Computed values

- Pb3S2Se (space group P-3m1): SevenNet-0 (machine-learned potential) elastic constant C44 34.01 GPa, Poisson's ratio (Hill average) 0.300, longitudinal speed of sound in a polycrystal 3.168 km/s, transverse speed of sound in a polycrystal 1.694 km/s, elastic Debye temperature 185.3 K
- fcc ruthenium metal: AM05 elastic constant C44 272.1 GPa, Poisson's ratio (Hill average) 0.255, longitudinal speed of sound in a polycrystal 6.995 km/s, transverse speed of sound in a polycrystal 4.014 km/s, elastic Debye temperature 560.4 K; vs lab value: Ru (P63/mmc): longitudinal speed of sound 6.75 km/s (single crystal), Debye temperature 555 K (compiled low-temperature limit); Ru (hcp, P63/mmc): Poisson's ratio 0.25 (298 K, annealed), transverse speed of sound 3740 m/s